DFT results

[PBE+D3(BJ)] hexagonal InS (indium monosulfide) (space group #194), two-dimensional structure, 2 layers: theoretical bandgap = 1.44 eV; vs observed: bulk InS (β, orthorhombic, Pnnm): band gap 2.07 eV (indirect)
[DFT-PBEsol] monoclinic InGa2As3 (space group #8) (remark: doubtful: the gap is so narrow that the bands may be crossed or inverted): theoretical bandgap = 0.02 eV
[rVV10] ScGe2SbS5 (space group P3m1): theoretical bandgap = 0.83 eV
[HSE06@PBE] BP (boron phosphide), thin film exposing the (110) face, about 10 Å thick: theoretical bandgap = 1.29 eV
[rSCAN] tetragonal GeTiO4 (space group #113), (100) face, 9.1 Å film: theoretical bandgap = 2.47 eV
[DFT-PBEsol] α-molybdenum ditelluride, two-dimensional structure, 2 layers: theoretical bandgap = 0.96 eV; vs observed: MoTe2 (P63/mmc): optical gap 1.1 eV (monolayer, direct)
[DFT-PBEsol] orthorhombic Ti2CSi (space group #31): theoretical bandgap = 0.00 eV
[DFT-r2SCAN] B2 ruthenium aluminide (space group #221), (110) face, 12.5 Å film: theoretical bandgap = 0.00 eV; vs observed: bulk RuAl (Pm-3m): band gap 0 eV (metallic, no gap)
[SCAN] trigonal MgZnSSe (space group #156): theoretical bandgap = 2.15 eV
[DFT-PBEsol] trigonal SrCd2As2 (space group #164): theoretical bandgap = 0.19 eV
[HSE06@PBE] monoclinic SnGeO4 (space group #14), (001) face, 5.1 Å film: theoretical bandgap = 2.56 eV
[DFT-PBE] WReO4, two-dimensional structure: theoretical bandgap = 0.00 eV
[HSE06+D3(BJ)] orthorhombic Al2InN3 (space group #36): theoretical bandgap = 3.37 eV
[B3LYP] In3GaSe4 (space group P3m1): theoretical bandgap = 1.46 eV
[rev-vdW-DF2] trigonal PbBrI (space group #156), two-dimensional structure, 1 layer: theoretical bandgap = 2.71 eV
[DFT (LDA)] hexagonal MnB2 (manganese diboride) (space group #191) (remark: not the ground state): theoretical bandgap = 0.00 eV; vs observed: band gap 0 eV (a metal, no gap)